| Formula | Space group | Case | experimental value | Theory | Remark | Result |
|---|---|---|---|---|---|---|
| ordered MgHf0.5Zr0.5N2 | P2/m, No. 10 | under biaxial strain of +3.6% in the (010) plane, other dimensions fixed | - | GGA-PBEsol | - | energy relative to the unstrained cell 38.51 meV/atom; mean in-plane stress, positive in tension 14.37 GPa |
| TiRh5 | Cmmm, No. 65 | 15 GPa | - | PET-MAD-S 1.6 (machine-learned potential) | - | lowest optical phonon at the zone centre (negative if imaginary) 151.7 cm⁻¹ |
| infinite-layer CaCuO2 | - | +2% biaxial strain parallel to (100) | CaCuO2 (infinite-layer, P4/mmm): highest zone-centre phonon = 573 cm⁻¹ (film, 300 K, infrared reflectivity) | PET-OMAD-S (machine-learned potential) | without LO-TO splitting | top optical phonon 623 cm⁻¹ |
| Rb2TeO2F4 | I4/m, No. 87 | -2.4% strain applied along the [001] axis | - | r2SCAN+D3(BJ) | - | energy relative to the unstrained cell 0.210 meV/atom; uniaxial stress, positive in tension -0.152 GPa |
| YScAl2Ge2 | Pm, No. 6 | - | - | N12 | - | volume 18 Å³ per atom |
| KGaSSe | C2/m, No. 12 | - | - | LDA | doubtful: it includes the strain energy of another functional's geometry | energy of formation -0.9 eV per atom |
| In3BN2P2 | P-4m2, No. 115 | - | - | r2SCAN+rVV10 | - | calculated band gap 0.0 eV |
| Sr2PtZn3 | R-3m, No. 166 | - | - | HSE | - | volume 22 Å³ per atom |
| Mn2AlGe | I4mm, No. 107 | - | - | r2SCAN+rVV10 | - | volume 13 Å³ per atom |
| Ti2MoC | C2/m, No. 12 | - | - | GGA-PBEsol | - | Poisson's ratio (Hill average) 0.409; longitudinal speed of sound in a polycrystal 6.187 km/s; transverse speed of sound in a polycrystal 2.423 km/s; elastic Debye temperature 348.5 K |
| Gd3CsNa2S6 | C2/m | - | - | GGA-PBEsol | - | calculated band gap 1.8 eV |
| Au3Zn2Al | Cmmm, No. 65 | - | - | r²SCAN | - | longest distance from Au to its first shell of neighbours 3.265 Å |
| Al3P2As | P-4m2, No. 115 | 3 GPa | - | WC | - | calculated band gap 1.3 eV |
| Ni5Al3 | Cmmm, No. 65 | +2% biaxial strain parallel to (100) | - | PET-OMat-S (machine-learned potential) | without LO-TO splitting | top optical phonon 391 cm⁻¹ |
| La4Pd2Zn2BC | I4/mmm | -2.4% uniaxial strain along [100] | - | MS0 | - | density of states within about 0.2 eV of the Fermi level 0.566 states/eV per atom |
| MgPd5As | P4/mmm, No. 123 | - | - | r2SCAN+D3(BJ) | - | calculated band gap 0.0 eV |